Calculated properties

At the r2SCAN level, MnSnGe [I4mm] (spins up-down-up-down) shows a net magnetic moment of 0.00 μB per atom.
According to r2SCAN, CdMnTe₂ [Cm] has a lattice constant a of 7.863 Å, a lattice constant b of 4.576 Å, a lattice constant c of 7.882 Å, a density of 5.247 g/cm³, a mean distance to the nearest neighbour of 2.762 Å and a β of the conventional cell of 109.4 °.
According to WC, GeSc2S4 [F222] has a calculated band gap of 0.44 eV.
At the MACE-MPA-0 (machine-learned potential) level, CrZn [P4/nmm] shows a shear modulus (Hill average) of 45.91 GPa, a Young's modulus (Hill average) of 114.8 GPa, an elastic constant C11 of 145.8 GPa, an elastic constant C12 of 39.02 GPa, an elastic constant C13 of 63.76 GPa and an elastic constant C33 of 82.31 GPa.
According to PET-OMat-S (machine-learned potential), La₂FeGe₄ [Amm2] has a lowest optical phonon at the zone centre (negative if imaginary) of 68.26 cm⁻¹.
According to r2SCAN+D3(BJ), TiSn₃SSe₇ [Pm] (-1.6% biaxial strain in the (001) plane) has a volume of 24.5 Å³ per atom.
According to TM, ZrTiSe₂Te₂ [P3m1] (at 4.5 GPa) has a density of states within about 0.2 eV of the Fermi level of 0.347 states/eV per atom.
According to rVV10, C₂₈H₂₄N₂O₄S₄ [P1̄] (at 1.5 GPa) (remark: doubtful: the cell isn't fully relaxed) has a lowest optical phonon at the zone centre (negative if imaginary) of 54.22 cm⁻¹.
According to SCAN, KSnAs [P6₃mc] (+2% biaxial strain in the (10-10) plane) has a volume of 32.4 Å³ per atom. Experiment gives unstrained KSnAs (P63mc) a volume of 31.21 Å³/atom (diffraction).
At the r2SCAN level, ZrCo₂Zn [Fm3̄m] shows a formation energy of -0.21 eV per atom.
At the PBEsol level, Mg₂RuCu [P4/mmm] (+1% biaxial strain in the (110) plane) shows a volume of 14.9 Å³ per atom.
According to PET-OMat-S (machine-learned potential), LaPtPb2Si [I4mm] has a bulk modulus of 70 GPa.
At the PBEsol level, Mg3Cd3S4Se2 [P3m1] shows a lowest optical phonon at the zone centre (negative if imaginary) of 27.96 cm⁻¹, a mean electronic relative permittivity of 5.340 and a long-wavelength refractive index (mean over directions) of 2.311.
At the r2SCAN-L level, cubic mercury(II) telluride [F4̄3m] (-3% biaxial strain in the (110) plane) shows a calculated band gap of 0.00 eV. Experiment gives unstrained HgTe (F-43m) a band gap of 0.0 eV (300 K).
At the HSE06 level, Sr₆In₂O [Fm3̄m] (-1% uniaxial strain along [111]) shows a density of states within about 0.2 eV of the Fermi level of 1.003 states/eV per atom, an energy relative to the unstrained cell of 0.535 meV/atom and a uniaxial stress, positive in tension of -0.518 GPa.
According to BEEF-vdW, TiSb₄ [Ibam] has a volume of 26.2 Å³ per atom.
According to PBEsol, Ta₃PdAu₂ [P4/mmm] has a formation energy of -0.16 eV per atom.
At the HSE06 level, Sr₅N₂Se₂ [C2/m] (-3% biaxial strain in the (001) plane) shows a calculated band gap of 1.58 eV.
At the rVV10 level, C₆H₄BCl₃N₂Se [C2/m] (at 4.5 GPa) (remark: without LO-TO splitting) shows a highest zone-center phonon frequency of 3204 cm⁻¹.
According to PET-OMat-S (machine-learned potential), MnIr₄CuCd₂ [P4/mmm] has an elastic constant C44 of 65.43 GPa, a highest zone-centre vibration of the computed cell of 223.1 cm⁻¹, a Poisson's ratio (Hill average) of 0.346, a longitudinal speed of sound in a polycrystal of 4.065 km/s, a transverse speed of sound in a polycrystal of 1.974 km/s and an elastic Debye temperature of 265.9 K.
According to PBEsol, Sb₂TeO₆ [Ccce] has a hole mass (harmonic mean over directions) of 1.314 m_e and a median energy of the optical transitions of 5.021 eV.
At the PBEsol level, LaLuGeN2O2 [P3m1] (remark: doubtful: the cell is unstable against strain in DFT) shows an elastic constant C11 of 151.9 GPa, an elastic constant C12 of 81.46 GPa, an elastic constant C13 of 79.15 GPa, an elastic constant C33 of 232.3 GPa and an elastic constant C44 of -10.27 GPa.
At the LDA level, an atomically thin sheet of tantalum disulphide (-2.4% uniaxial strain in its plane, at right angles to a shortest lattice vector) shows a density of states within about 0.2 eV of the Fermi level of 0.772 states/eV per atom.
According to HSE06, Sr₄GeTeSe₄ [I4/m] (on the lattice of Ca4GeTeSe4) has a calculated smallest direct gap of 1.941 eV.